Calculated properties

GGA-PBEsol predicts that a substitutional Hg impurity at the In site (HgIn) in BaInCrF₆ (P3m1) (on 1 of 6 sublattice sites) has a maximum atom-resolved spin moment of 2.444 μB. OFR2 predicts that NbW₄CN₄ (P3m1) has a N(E) within ~0.4 eV of E_F of 0.388 states/eV per atom. HSE predicts that a substitutional Te impurity at the Ni site (TeNi) (site 2 of 2) in trilayer nickelate La438 (on 1 of 6 sublattice sites) has a N(E) within ~0.4 eV of E_F of 0.053 states/eV per atom, a degree of spin polarisation around E_F of 65.20 %, a total magnetic moment per cell of 4 μB and a maximum atom-resolved spin moment of 0.888 μB. GGA-PBEsol gives the Au₈Al (100) surface (C2/m) (17.6 Å thick layer) a surface energy γ of 1.19 J m⁻². GGA-PBEsol gives Ca2IrO4 (Cmmm) a formation enthalpy of -2.12 eV/atom. OFR2 predicts that a neutral La vacancy (VLa) in LaAuGa₂ (R-3m) (32-atom cell, μ_i = μ_i(pure element)) (remark: doubtful: it includes the strain energy of another functional's geometry) has a defect formation enthalpy ΔH_f of 3.89 eV. r2SCAN+D3(BJ) gives a substitutional Rh impurity at the Cu site (RhCu) in BaCu₂O₂ (I4₁/amd) (on 1 of 12 sublattice sites) a total magnetic moment per cell of 2 μB and a maximum atom-resolved spin moment of 1.100 μB. r2SCAN+D3(BJ) predicts that a neutral Ta-on-W antisite defect (TaW) (site 2 of 3) in TaW₃S₂Se₆ (P3m1) (36-atom simulation cell) has a N(E) within ~0.4 eV of E_F of 0.278 states/eV per atom. HSE gives Pd₂Cu₂Sn (C2/m) (remark: doubtful: it includes the strain energy of another functional's geometry) a formation enthalpy of -0.39 eV/atom. SCAN gives FeGe2 (P42/mnm) (remark: doubtful: the gap is so narrow that the bands may be crossed or inverted) a computed band gap of 0.09 eV. When FeGe2 (I4/mcm) is measured, the band gap is 0 eV (metallic, no gap). HSE predicts that TaPd₃ (Pmmn) has a computed band gap of 0.00 eV. HISS gives NiCuAl₃ (R3m) a N(E) within ~0.4 eV of E_F of 0.262 states/eV per atom. DFT-LDA predicts that Fe₃Ni₅ (Cmmm) has a N(E) within ~0.4 eV of E_F of 0.929 states/eV per atom, a degree of spin polarisation around E_F of -51.64 % and a maximum atom-resolved spin moment of 2.732 μB. PET-OMat-S (machine-learned potential) predicts that MgGa₂ (I4/mmm) has a wavenumber of the lowest-lying optical phonon at the Brillouin zone centre (negative if imaginary) of 77.26 cm^-1. PET-MAD-S 1.6+D3(BJ) (machine-learned potential) gives the Fr₂ThI₆ (10-10) surface (P-3m1) (14.5 Å thick layer) a surface energy γ of 0.15 J m⁻². r2SCAN+rVV10 gives the Rb₂HOBr (010) surface (P2₁/m) (11.0 Å thick layer) a surface energy γ of 0.33 J m⁻². GGA-PBEsol predicts that the (001) surface of Fe3Ni2 (Pmna) (11.3 Å film) has a surface energy γ of 2.46 J m⁻². SevenNet-0 (machine-learned potential) gives ordered CuI₀.₅Cl₀.₅ (P-4m2) a frequency of the highest optical mode at Γ in the computed cell of 200.2 cm^-1. GGA-PBEsol predicts that LaCdGa₂Al₄ (P4/mmm) has an elastic tensor component C33 of 136.2 GPa, an elastic tensor component C44 of 53.82 GPa, a VRH Poisson's ratio of 0.281, an isotropic aggregate V_P of 4.862 km/s, a shear sound speed (polycrystalline) of 2.683 km/s and a Debye temperature from elastic constants of 326.8 K. GGA-PBEsol gives a substitutional Zr impurity at the Ta site (ZrTa) (6-fold site) in Ta₃ZnC₂ (P6₃/mmc) (on 1 of 24 sublattice sites) a N(E) within ~0.4 eV of E_F of 0.385 states/eV per atom. HSE12s predicts that CrRh₅ (P-62m) has a N(E) within ~0.2 eV of E_F of 0.894 states/eV per atom. GGA-PBEsol gives CsKRb₂Ca₄As₄ (I4mm) an incompressibility of 23 GPa. DD-RSH-CAM gives MgCdZn₂Te₄ (I-4) a computed widest band gap in the vicinity of the Fermi level of 2.595 eV and a computed energy gap between occupied and unoccupied states of 2.595 eV. vdW-DF-cx predicts that a substitutional Se impurity at the O site (SeO) (site 3 of 6) in δ′-strontium metasilicate (on 1 of 24 sublattice sites) has a computed widest band gap in the vicinity of the Fermi level of 4.078 eV and a computed energy gap between occupied and unoccupied states of 4.078 eV.